| Crystal | Symmetry | System | Theory | Remark | Result | experiment |
|---|---|---|---|---|---|---|
| InAlN$_{2}$ | P3m1 | biaxial ε$_{∥}$ = +1%, (11$\bar{2}$0) plane | evGW0@r2SCAN | - | computed direct gap E$_{g}$,dir 1.984 eV | Al0.5In0.5N (alloy, wurtzite, P63mc): optical gap 2.56 eV (film, sputtered on sapphire, degenerate n-type 10^20-10^21 cm-3, Burstein-Moss shifted) |
| CsTlPb$_{2}$Cl$_{6}$ | R3 | - | LDA | doubtful: it relaxed to a cell whose proportions differ from the given one's by over 8% | electron band mass 1.10 m0 | - |
| Ta$_{2}$Pb | I4/mmm | biaxial ε$_{∥}$ = -3.6%, (110) plane | r²SCAN | - | lattice constant a 3.558 Å; c 8.930 Å; mass density 16.75 g/cm3; average nearest-neighbor distance 2.826 Å; shortest Pb–neighbor distance in the first coordination shell 2.891 Å; longest Pb–neighbour distance in the first coordination sphere 3.019 Å | - |
| ErAlO$_{3}$ | R$\bar{3}$c | - | SevenNet-0 (machine-learned potential) | without LO-TO splitting | ω$_{max}$(Γ) 740 cm-1 | - |
| Li2IrSb | F-43m | - | SCAN | - | enthalpy of formation -0.53 eV/atom | - |
| GaCl | C2/m | +1.2% shear strain between [100] and [010] | HSE06+D3 | - | computed energy gap 1.32 eV | - |
| Cd$_{3}$ZnTe$_{4}$ | R3m | - | r²SCAN | without LO-TO splitting | ω$_{max}$(Γ) 181 cm-1 | - |
| CaOsO$_{4}$ | I4$_{1}$/a | - | MS-PBEl | - | net spin moment 0.00 μB/atom | - |
| CdHg$_{2}$Te$_{3}$ | Cmc2$_{1}$ | - | SevenNet-l3i5 (machine-learned potential) | - | G$_{Hill}$ 11.41 GPa; E$_{VRH}$ 30.77 GPa; frequency of the highest optical mode at Γ in the computed cell 134.8 cm-1; enthalpy of mixing ΔH$_{mix}$ from the P63mc end members CdTe and HgTe 3.194 meV per atom; ν (Hill average) 0.349; v$_{L}$ (polycrystal) 2.703 km s⁻¹ | - |
| 1T-HfS$_{2}$ | - | biaxial ε$_{∥}$ = +0.75%, (0001) plane | PBE0 | - | computed energy gap 2.75 eV | unstrained HfS2 (P-3m1): band gap 2.02 eV (300 K, transmittance and thermoreflectance) |
| KSbSe$_{2}$ | R$\bar{3}$m | - | PET-OMat-S+D3(BJ) (machine-learned potential) | - | V/N 28.6 Å^3/atom | KSbSe2 (P-1): volume 30.48 Å³/atom (diffraction) |
| SrAuSn2Si | I4mm | - | r2SCAN+rVV10 | - | enthalpy of formation -0.43 eV/atom | - |